RuCoAl2 (space group P4/mmm) ((001) in-plane biaxial strain of -2.4%) was studied in r2SCAN, where its a equals 2.847 Å, its length of lattice vector c equals 5.922 Å, its mass density equals 7.404 g/cm3, its mean NN distance equals 2.481 Å, its d_min(Ru–first shell) equals 2.536 Å and its longest Ru–X distance (X = first-shell neighbor) equals 2.536 Å.

CsKMn2F8 (space group P4/n) was studied in PBE+U, where its a equals 7.989 Å and its length of lattice vector c equals 6.153 Å.

Rb4CoNi3F12 (space group R-3m) was studied in PBE+U, where its a equals 5.976 Å and its length of lattice vector c equals 29.52 Å.

TiCoAgAl (space group P4mm) ((001) in-plane biaxial strain of -3.6%) was studied in PBEsol, where its a equals 2.738 Å, its length of lattice vector c equals 7.332 Å, its mass density equals 7.302 g/cm3, its mean NN distance equals 2.529 Å, its d_min(Al–first shell) equals 2.436 Å and its longest Al–X distance (X = first-shell neighbor) equals 3.073 Å.

Ge2CO6 (space group C222) (under 5 GPa) was studied in PBE, where its a equals 4.918 Å, its lattice parameter b equals 8.506 Å, its length of lattice vector c equals 5.527 Å, its mass density equals 3.638 g/cm3, its mean NN distance equals 1.541 Å and its d_min(C–first shell) equals 1.381 Å.

PdPtNi6 (space group Pmm2) (FM state) was studied in PBEsol, where its a equals 4.153 Å, its lattice parameter b equals 5.074 Å, its length of lattice vector c equals 4.402 Å, its mass density equals 11.70 g/cm3 and its mean NN distance equals 2.486 Å.

CoNi4Si10 (space group I4/mmm) ((001) in-plane biaxial strain of +1%) was studied in PBE, where its a equals 3.874 Å, its length of lattice vector c equals 26.66 Å, its mass density equals 4.770 g/cm3, its mean NN distance equals 2.339 Å, its d_min(Si–first shell) equals 2.334 Å and its longest Si–X distance (X = first-shell neighbor) equals 2.739 Å.

AlBNP (space group P3m1) was studied in PBEsol, where its a equals 3.155 Å, its length of lattice vector c equals 5.305 Å, its mass density equals 3.006 g/cm3 and its mean NN distance equals 1.766 Å.

Within PBE, La2CoPtSi2 (space group Pmmn) is found to have an a of 4.275 Å, a lattice parameter b of 14.67 Å and a length of lattice vector c of 7.929 Å.

Within PBE+D3(BJ), PbSiP2 (space group P3m1) ((0001) in-plane biaxial strain of -1.6%) is found to have an a of 3.661 Å, a length of lattice vector c of 8.503 Å, a mass density of 5.000 g/cm3, a mean NN distance of 2.336 Å, a d_min(Pb–first shell) of 2.619 Å and a longest Pb–X distance (X = first-shell neighbor) of 2.619 Å.

Within PBEsol, CrTeO6 (space group P4mm) (under 20 GPa) is found to have an a of 5.015 Å, a length of lattice vector c of 3.702 Å, a mass density of 4.916 g/cm3, a mean NN distance of 1.722 Å, a d_min(Cr–first shell) of 1.557 Å and a longest Cr–X distance (X = first-shell neighbor) of 1.557 Å.

BiNiO3 (space group R3c) (-0.5% biaxial strain in the (0001) plane) was studied in PBEsol, where its a equals 5.398 Å, its length of lattice vector c equals 13.14 Å, its mass density equals 9.487 g/cm3, its mean NN distance equals 2.014 Å, its d_min(Bi–first shell) equals 2.360 Å and its longest Bi–X distance (X = first-shell neighbor) equals 2.393 Å.

WCrS2Se2 (space group P3m1) was studied in rev-vdW-DF2, where its a equals 3.181 Å, its length of lattice vector c equals 12.58 Å, its mass density equals 6.901 g/cm3, its mean NN distance equals 2.403 Å, its d_min(S–first shell) equals 2.315 Å and its longest S–X distance (X = first-shell neighbor) equals 2.412 Å.

Within PBEsol, Nb4CN3 (space group P-3m1) (+1% axial strain in the [0001] direction) is found to have an a of 3.051 Å, a length of lattice vector c of 10.75 Å, a mass density of 8.161 g/cm3, a mean NN distance of 2.184 Å, a d_min(N–first shell) of 2.190 Å and a longest N–X distance (X = first-shell neighbor) of 2.296 Å.

WTi3O8 (space group C222) ((010) in-plane biaxial strain of +3%) was studied in PBEsol, where its a equals 5.603 Å, its lattice parameter b equals 9.036 Å, its length of lattice vector c equals 5.606 Å, its mass density equals 5.329 g/cm3, its mean NN distance equals 1.950 Å and its d_min(O–first shell) equals 1.923 Å.

Fe2O3 (space group R-3c) was studied in PBE, where its a equals 4.784 Å, its length of lattice vector c equals 13.33 Å, its mass density equals 6.024 g/cm3, its mean NN distance equals 1.898 Å, its d_min(O–first shell) equals 1.898 Å and its longest O–X distance (X = first-shell neighbor) equals 1.967 Å. Measurements on it find a = 5.035 Å (α, corundum, 298 K) and a density of 5.2 g/cm³ (hematite, 298 K).

Mg2Zn2S3Se (space group P3m1) was studied in PBEsol, where its a equals 3.922 Å, its length of lattice vector c equals 12.95 Å, its mass density equals 3.412 g/cm3, its mean NN distance equals 2.376 Å, its d_min(Zn–first shell) equals 2.320 Å and its longest Zn–X distance (X = first-shell neighbor) equals 2.373 Å.

Within r2SCAN, chalcopyrite CuGaSe2 is found to have an a of 5.610 Å, a length of lattice vector c of 11.10 Å, a mass density of 5.536 g/cm3, a mean NN distance of 2.415 Å, a d_min(Ga–first shell) of 2.432 Å and a longest Ga–X distance (X = first-shell neighbor) of 2.432 Å. In experiments on it, a = 5.604, c = 11.089 Å (chalcopyrite) and the density is 5.56 g/cm³ (chalcopyrite).

Ruddlesden–Popper Sr3Co2O5Cl2 (+1.5% axial strain in the [110] direction) was studied in PBE+D3(BJ), where its a equals 3.876 Å, its length of lattice vector c equals 23.81 Å, its mass density equals 4.936 g/cm3, its mean NN distance equals 2.253 Å, its d_min(Co–first shell) equals 1.830 Å and its longest Co–X distance (X = first-shell neighbor) equals 1.952 Å. As measured, unstrained Sr3Co2O5Cl2 (I4/mmm) has a = 3.914, c = 24.01 Å (diffraction).

Within PBEsol, GeSiSb2O (space group Cc) (-2% axial strain in the [001] direction) is found to have an a of 11.35 Å, a lattice parameter b of 6.381 Å, a length of lattice vector c of 6.311 Å, a mass density of 5.237 g/cm3, a mean NN distance of 2.089 Å and a d_min(O–first shell) of 1.658 Å.

Hf2P (space group P-62m) ((0001) in-plane biaxial strain of -3%) was studied in r2SCAN, where its a equals 6.844 Å, its length of lattice vector c equals 3.790 Å, its mass density equals 12.57 g/cm3, its mean NN distance equals 2.652 Å, its d_min(P–first shell) equals 2.563 Å and its longest P–X distance (X = first-shell neighbor) equals 2.807 Å.

Re3B (space group Cmcm) (at 6 GPa) was studied in PBE, where its a equals 2.888 Å, its lattice parameter b equals 9.352 Å, its length of lattice vector c equals 7.302 Å, its mass density equals 19.18 g/cm3 and its mean NN distance equals 2.223 Å. When Re3B (Cmcm) is measured, a = 2.89, b = 9.313, c = 7.258 Å (diffraction, on the paper's own axes). When Re3B (Cmcm) at ambient pressure is measured, the density is 19.355 g/cm³ (X-ray).

Within PBE, rock salt VC is found to have an a of 4.158 Å, a mass density of 5.818 g/cm3 and a mean NN distance of 2.079 Å. In experiments on it, a = 4.166 Å (B1 (NaCl)) and the density is 5.77 g/cm³ (face-centred cubic).

Hf4CN (space group I-4m2) ((001) in-plane biaxial strain of -0.75%) was studied in PBEsol, where its a equals 4.441 Å, its length of lattice vector c equals 9.432 Å, its mass density equals 13.21 g/cm3, its mean NN distance equals 2.222 Å, its d_min(C–first shell) equals 2.225 Å and its longest C–X distance (X = first-shell neighbor) equals 2.230 Å.